Simulation summary

When TaW in Cmmm (+3% uniaxial strain along [100]) is calculated with DFT-PBEsol, the V/N is 16.7 A^3/atom.
We ran DFT-PBEsol on weberite-type Y3TaO7 in C222_1 and found that its conduction-band effective mass is 1.10 m_e.
In experiments on unstrained BiF3 (Fm-3m), the volume is 12.09 Å³/atom (295 K, diffraction). We ran DFT-PBE on beta-bismuth trifluoride (-3% biaxial strain parallel to (001)) and found that its V/N is 14.7 A^3/atom.
When YSc4N5 in R-3m (+1% axial strain in the [0001] direction) is calculated with DFT-PBEsol, the V/N is 11.9 A^3/atom.